First-principles data

* Zr3Cd2O8 in C2/m, monoclinic, ε_biax = +1.5% in the (010) plane: hybrid DFT (HSE06) computed smallest direct gap 4.786 eV, strain energy 4.126 meV/atom, direction-averaged in-plane stress σip (positive for tension) 3.307 GPa
* Al2TiO5 (aluminum titanate) in Pnnm, orthorhombic: hybrid DFT (HSE06) computed smallest direct gap 5.643 eV
* Al8N4AsP3 in Cm, monoclinic, under uniaxial strain of +1.5% in the [010] direction: DFT (r2SCAN) computed energy gap 0.51 eV
* Ti2YLiO6 in R3, rhombohedral: SevenNet-l3i5 (machine-learned potential) bulk modulus 114 GPa
* Al (aluminum) in R-3m, rhombohedral, pressure: 5 GPa: DFT (r2SCAN) volumetric mass density 2.950 g cm⁻³, average nearest-neighbor distance 2.768 Å, shortest Al nearest-neighbor distance 2.768 Å [expt.: Al (phase not stated) at ambient pressure: density = 2.7 g/cm³ (4.2 K, 99.7% purity)]
* Sc3Mn2Ag in P4/mmm: hybrid DFT (HSE06) (remark: doubtful: it relaxed to a cell whose proportions differ from the given one's by over 8%) computed energy gap 0.00 eV
* tetragonal pentatungsten trisilicide, ε_biax = -0.8% in the (110) plane: DFT (r2SCAN) volume 14.1 Å³ per atom
* B20 PtAl in P213, -0.8% uniaxial strain along [001]: DFT (r2SCAN) N(E) within ~0.2 eV of EF 0.189 states/eV per atom, strain energy 0.687 meV/atom, axial stress under uniaxial loading (tensile positive) -1.899 GPa
* orthorhombic silicon disulfide, ε_biax = -4.5% in the (010) plane: HSE06+D3 volume 24.6 Å³ per atom [expt.: unstrained SiS2 (Ibam): volume = 24.65 Å³/atom (diffraction)]
* CrLiNaO4 in I-4, tetragonal: hybrid DFT (HSE06) computed energy gap 4.64 eV
* BiSn2Pd8 in C2/m, monoclinic, under uniaxial strain of +1.6% in the [100] direction: PET-OMAD-S (machine-learned potential) strain energy 0.996 meV/atom, axial stress under uniaxial loading (tensile positive) 1.190 GPa
* GaBN2 in P3m1, trigonal, ε_biax = -2% in the (0001) plane: DFT-PBEsol (remark: without LO-TO splitting) highest optical phonon frequency at Γ 1060 cm⁻¹
* Ir2TiB4 in Immm, orthorhombic: DFT (r2SCAN) N(E) within ~0.2 eV of EF 0.264 states/eV per atom
* Hf2NbB6 in P6/mmm: PBEsol+DMFT largest long-lived d-shell local moment in the paramagnetic state 0.047 μB, largest instantaneous d-shell magnetic moment 1.675 μB, quasiparticle mass enhancement 1.031
* ZrC12 in Fm-3m, cubic: TM N(E) within ~0.4 eV of EF 0.443 states/eV per atom
* RhV in Pmma, orthorhombic: DFT (r2SCAN) volume 13.4 Å³ per atom [expt.: RhV (P4/mmm): volume = 13.58 Å³/atom (diffraction)]
* Cu4Zn2SiGeS8 in C2, +3% uniaxial strain along [010], other dimensions held: DFT (r2SCAN) computed smallest direct gap 1.145 eV
* Ag2NiGeSe4 in I-4, spins ferromagnetic: HISS maximum site-projected spin moment 1.613 μB
* LaTeO in Cmce, orthorhombic: r2SCAN+rVV10 (remark: doubtful: it includes the strain energy of another functional's geometry) enthalpy of formation -2.67 eV/atom
* BaSrCa2Se8 in P422: DFT (r2SCAN) (remark: doubtful: two programs disagree under PBEsol) CBM effective mass 0.46 m₀
* Hf2Cu2In2Se5S in Pm, monoclinic, under uniaxial strain of +1.5% in the [100] direction: MACE-MPA-0 (machine-learned potential) strain energy 0.462 meV/atom, axial stress under uniaxial loading (tensile positive) 0.406 GPa
* Cu2MgCaP2 in P-3m1, trigonal: hybrid DFT (HSE06) (remark: doubtful: it includes the strain energy of another functional's geometry) enthalpy of formation -0.72 eV/atom
* Sc6As4TeS in C2/m, monoclinic, under uniaxial strain of -2% in the [001] direction: PET-MAD-S 1.6 (machine-learned potential) strain energy 3.522 meV/atom, axial stress under uniaxial loading (tensile positive) -2.681 GPa
* MoCrSi3C5 in R3m, rhombohedral: SevenNet-l3i5 (machine-learned potential) bulk modulus 241 GPa
* Hg2Li2SrP2 in R-3m: MACE-MPA-0 (machine-learned potential) elastic stiffness constant C11 71.58 GPa, elastic stiffness constant C12 30.74 GPa, elastic stiffness constant C13 35.86 GPa, elastic stiffness constant C33 57.08 GPa, elastic stiffness constant C44 -26.75 GPa
* Sb2Se2Te in R-3m, rhombohedral, under uniaxial strain of -2% in the [11-20] direction: DFT (LDA) computed energy gap 0.00 eV
* Mg2SiO4 in Fd-3m: DFT-PBEsol total (electronic + ionic) dielectric constant 7.8 [expt.: Mg2SiO4 (forsterite, Pnma): static permittivity = 6.2 (at 1 MHz)]
* hexagonal lanthanum oxide, under uniaxial strain of +1% in the [11-20] direction: LAK computed energy gap 4.26 eV [expt.: unstrained La2O3 (P-3m1): band gap = 6.0 eV (indirect, approximate)]
* L12 titanium trialuminide in Pm-3m, cubic, under uniaxial strain of -2% in the [110] direction: revTPSS N(E) within ~0.2 eV of EF 0.576 states/eV per atom, avg. Fermi velocity vF 5.182 10⁵ m/s, strain energy 4.583 meV/atom, axial stress under uniaxial loading (tensile positive) -4.493 GPa
* Li2MoS4 in I-42m: optPBE-vdW volume 25.1 Å³ per atom
* C10H8I2N2Pt in C2/c, monoclinic, pressure: 1 GPa: DFT (LDA) hole effective mass (harmonic mean over directions) 2.707 m₀
* Al4Co3Ni in P4/mmm, tetragonal: PET-OMat-S (machine-learned potential) bulk modulus 170 GPa